Calculated properties

Q: What does rev-vdW-DF2 give for a thin (110)-oriented layer of Mg₂AuAg (about 9 Å thick)?
A: The WF is 4.27 eV.

Task: estimate the r2SCAN meta-GGA result for a thin (110)-oriented layer of Nb₄W₃Mo₄ (about 9 Å thick (on the ordered crystal's own axes), with Cr for the outermost W).
Answer: WF 4.15 eV

Q: What does HISS give for the (101̄0) Sc₃NiAl₃Si₂ surface [P6̄2m] (5.7 Å film)?
A: The WF is 3.79 eV.

Task: estimate the HSE06 hybrid DFT result for the (100) NbW₂Mo₄ surface [Fmmm] (6.3 Å film).
Answer: WF 3.86 eV

Task: estimate the DFT (PBEsol) result for the (010) surface of Sc3NiCu2 [Cmmm] (20.2 Å film).
Answer: WF 3.52 eV

Q: What does vdW-DF3-opt1 give for the (001) surface of Ti5Co6Ni [Immm] (17.8 Å film)?
A: The WF is 4.55 eV.

Q: What does HSE06 hybrid DFT give for the (001) Bi₃Te₂Se₂ surface [C2/m] (14.8 Å film)?
A: The WF is 4.01 eV.

Q: What does DFT-LDA give for the (100) MgGa₅ surface [C2/m] (9.1 Å film)?
A: The WF is 4.17 eV.

Q: What does HSE06 hybrid DFT give for the (100) CoNbGe₂ surface [P4/nmm] (9.2 Å film)?
A: The WF is 4.46 eV.

Q: What does DFT (PBEsol) give for the (101) Ti₄TaAl₅ surface [P4/mmm] (8.3 Å film)?
A: The WF is 3.80 eV.

Q: What does MS0 give for the (11-20) surface of CuInSn [R-3m] (8.9 Å film)?
A: The WF is 4.28 eV.

Task: estimate the r2SCAN meta-GGA result for the (100) 3C-SrIrO₃ surface (11.2 Å film) (remark: doubtful: the cells may differ in a second way, such as a distortion that only some of them made, so their differences needn't come from the stated change).
Answer: WF 5.13 eV
When SrIrO3 (orthorhombic perovskite, Pnma) is measured, the work function is 5.3 eV (film, XPS secondary electron cut-off).